## CuMg(OH)2F2 [Fdd2]
r2SCAN+rVV10 results
atomic volume: 8.6 Å3/atom

## Tl3Ge2F11 [Immm]
r²SCAN results
ΔEf: -2.46 eV/atom

## tetragonal CrTcF₆ [No. 83]
r2SCAN+U results
max. atomic moment: 2.50 Bohr magnetons
μ_0M_s: 0.00 T
magnetic energy difference ΔE = E_other − EFM (lowest-energy other order): -67 meV per magnetic atom

## monoclinic Li₃Mn₄O₈ [No. 12]
r2SCAN+U results
voltage averaged over the extraction of all lithium: 3.37 V

## monoclinic LuCuTe₂ [No. 10]
r²SCAN results
atomic volume: 27.2 Å3/atom

## cubic MnFeRhSi [No. 216]
r²SCAN results
max. atomic moment: 3.37 Bohr magnetons
μ_0M_s: 0.00 T
magnitude of the spin polarisation P at the Fermi energy: 0.0 %
magnetic energy difference ΔE = E_other − EFM (lowest-energy other order): -23 meV per magnetic atom

## KNi2TeSe [P4/mmm]
r²SCAN results
remark: the magnetic order is undecided
net magnetization: 0.38 μ_B/atom

## rhombohedral NiGe(BO₃)₂ [No. 148]
r2SCAN+U results
ΔEf: -2.17 eV/atom

## orthorhombic Tl₃TaS₄ [No. 31]
r²SCAN results
ΔEf: -0.77 eV/atom

## NaFeO2 [Ima2]
BEEF-vdW results
atomic volume: 15.0 Å3/atom
experiment: NaFeO2 (Pna21): volume = 13.60 Å³/atom (diffraction)

## rhombohedral Na₄AgBr₅ [No. 166]
r2SCAN+rVV10 results
net magnetization: 0.00 μ_B/atom

## Mg3Ag8Ga5 [I4/mmm], no spin
r²SCAN results
atomic volume: 17.1 Å3/atom

## tetragonal RuGa₃ [No. 136], start: HSE06
GW (G0W0 from HSE06) results
calculated bandgap: 0.75 eV

## orthorhombic Sc₃Os₂Si₃ [No. 63]
r²SCAN results
ΔEf: -0.88 eV/atom

## MnAs2O6 [P-31m]
r2SCAN+rVV10 results
net magnetization: 0.00 μ_B/atom

## trigonal LaCoTeO₆ [No. 163]
PBE results
atomic volume: 13.3 Å3/atom